DFT results

TiPdNi4 (space group #216), uniaxial strain ε = -1.2% along [001]
functional: vdW-DF2
density of states within about 0.2 eV of the Fermi level: 1.156 states/eV per atom
energy relative to the unstrained cell: 1.019 meV/atom
uniaxial stress, positive in tension: -2.019 GPa

Ta4N5 (space group #87), under biaxial strain of -3% in the (100) plane, other dimensions fixed
functional: MS1
density of states within about 0.2 eV of the Fermi level: 0.161 states/eV per atom

Cu5AgP (space group P4/mmm)
functional: revTPSS
density of states within about 0.2 eV of the Fermi level: 0.321 states/eV per atom

Fe2AsTe (space group #194)
functional: GGA-PBEsol
density of states within about 0.2 eV of the Fermi level: 1.028 states/eV per atom
spin polarisation near the Fermi level: -13.00 %
shear modulus (Hill average): 49.60 GPa
Young's modulus (Hill average): 128.6 GPa
elastic constant C11: 188.6 GPa
elastic constant C12: 84.58 GPa

CaTl2Bi2 (space group #63)
functional: GGA-PBEsol
remark: doubtful
density of states within about 0.2 eV of the Fermi level: 0.433 states/eV per atom

Ti2I5Br (space group #38), under biaxial strain of +3% in the (001) plane
functional: DFT-LDA
density of states within about 0.2 eV of the Fermi level: 1.150 states/eV per atom
energy relative to the unstrained cell: 10.46 meV/atom
mean in-plane stress, positive in tension: 1.515 GPa

SnInO4 (space group #119), under biaxial strain of -3.6% in the (110) plane
functional: AM05
density of states within about 0.2 eV of the Fermi level: 1.117 states/eV per atom

TiPt2S2Se4 (space group #164), under biaxial strain of +2% in the (0001) plane
functional: DFT-LDA
density of states within about 0.2 eV of the Fermi level: 0.369 states/eV per atom

NbRe (space group Cmmm)
functional: GGA-PBEsol
density of states within about 0.2 eV of the Fermi level: 0.573 states/eV per atom
mean Fermi velocity: 7.194 10⁵ m/s

V2CAs2 (space group #166), under biaxial strain of +0.75% in the (0001) plane
functional: rev-vdW-DF2
remark: doubtful: the average over energy may be far from the value at the Fermi level itself, and can even change the other way
density of states within about 0.2 eV of the Fermi level: 0.704 states/eV per atom

YNiCuZn (space group #160), uniaxial strain ε = -2% along [11-20]
functional: GGA-PBEsol
density of states within about 0.2 eV of the Fermi level: 0.561 states/eV per atom
mean Fermi velocity: 5.164 10⁵ m/s
energy relative to the unstrained cell: 2.568 meV/atom
uniaxial stress, positive in tension: -2.515 GPa

Sc4TiCd5 (space group #123), under biaxial strain of -0.5% in the (110) plane
functional: GGA-PBEsol
density of states within about 0.2 eV of the Fermi level: 1.098 states/eV per atom
spin polarisation near the Fermi level: -2.71 %
largest spin moment on one atom: 0.387 μB
energy relative to the unstrained cell: 0.560 meV/atom
mean in-plane stress, positive in tension: -0.866 GPa

LuAg5 (space group #12)
functional: r2SCAN+SOC
density of states within about 0.2 eV of the Fermi level: 0.377 states/eV per atom

UMn2 (space group #74)
functional: PBEsol+SOC
density of states within about 0.2 eV of the Fermi level: 1.623 states/eV per atom

KRuO3 (space group #221)
functional: r2SCAN+SOC
density of states within about 0.2 eV of the Fermi level: 0.734 states/eV per atom

Fe6Al2O (space group #225)
functional: r²SCAN
density of states within about 0.2 eV of the Fermi level: 0.851 states/eV per atom
spin polarisation near the Fermi level: -49.09 %
largest spin moment on one atom: 2.771 μB

dicobalt boride (Co2B) (space group #140), at 5 gigapascals
functional: r²SCAN
density of states within about 0.2 eV of the Fermi level: 0.489 states/eV per atom
spin polarisation near the Fermi level: -51.13 %
largest spin moment on one atom: 1.420 μB
expt.: Co2B (I4/mcm) at ambient pressure: ordered moment 0.81 μB (single crystal, for Co, magnetometry)

Pd2S (space group #194)
functional: N12-SX
density of states within about 0.2 eV of the Fermi level: 0.341 states/eV per atom

Pd5AgSe (space group #123)
functional: GGA-PBEsol
density of states within about 0.2 eV of the Fermi level: 0.461 states/eV per atom

Ti2NiZn5 (space group I4/mmm)
functional: HISS
density of states within about 0.2 eV of the Fermi level: 0.450 states/eV per atom

α-MoB2 (space group P6/mmm), +1% uniaxial strain along [1-100]
functional: r²SCAN
density of states within about 0.2 eV of the Fermi level: 0.476 states/eV per atom
mean Fermi velocity: 6.681 10⁵ m/s
energy relative to the unstrained cell: 1.233 meV/atom
uniaxial stress, positive in tension: 4.627 GPa

Y2Co5As2 (space group P4/mmm), on the lattice of Y2Co5P2
functional: DFT-LDA
density of states within about 0.2 eV of the Fermi level: 0.761 states/eV per atom
largest spin moment on one atom: 0.000 μB

HfNbPtS6 (space group P3m1), -3% biaxial strain in the (0001) plane
functional: TASK
density of states within about 0.2 eV of the Fermi level: 0.220 states/eV per atom

WPd8 (space group #139), +2.4% shear, axes [100] and [001]
functional: GGA-PBEsol
density of states within about 0.2 eV of the Fermi level: 0.769 states/eV per atom
energy relative to the unstrained cell: 2.919 meV/atom
shear stress: 2.693 GPa

SrAg2Al3 (space group #191)
functional: WC
density of states within about 0.2 eV of the Fermi level: 0.277 states/eV per atom

CoIr3 (space group #221), under biaxial strain of +2.4% in the (001) plane
functional: PBEsol+SOC
density of states within about 0.2 eV of the Fermi level: 1.458 states/eV per atom
mean Fermi velocity: 3.520 10⁵ m/s

tetragonal diplatinum silicide, under biaxial strain of +1.2% in the (100) plane
functional: HSE
density of states within about 0.2 eV of the Fermi level: 0.202 states/eV per atom
mean Fermi velocity: 12.86 10⁵ m/s
energy relative to the unstrained cell: 4.237 meV/atom
mean in-plane stress, positive in tension: 3.137 GPa

Bi2S2Te (space group #139)
functional: r2SCAN+D4
density of states within about 0.2 eV of the Fermi level: 0.344 states/eV per atom

In3Al2N2As3 (space group R3m), on the lattice of In3Al2N2P3
functional: HSE
density of states within about 0.2 eV of the Fermi level: 0.048 states/eV per atom

ScMnC2 (space group #129)
functional: mBEEF
density of states within about 0.2 eV of the Fermi level: 0.339 states/eV per atom
spin polarisation near the Fermi level: -30.75 %
largest spin moment on one atom: 2.248 μB

CaCoSb2 (space group #129), at 6 gigapascals
functional: r²SCAN
density of states within about 0.2 eV of the Fermi level: 0.505 states/eV per atom
spin polarisation near the Fermi level: -2.38 %
largest spin moment on one atom: 0.872 μB
orbital moment of the most magnetic element: 0.043 μB

Ir2AgRu4 (space group #44)
functional: r²SCAN
density of states within about 0.2 eV of the Fermi level: 0.963 states/eV per atom